Computed values

According to LDA, β-cristobalite-type germania (I-42d) has a volume of 15 Å³ per atom. When GeO2 (P42/mnm) is measured, the volume is 9.23 Å³/atom (diffraction).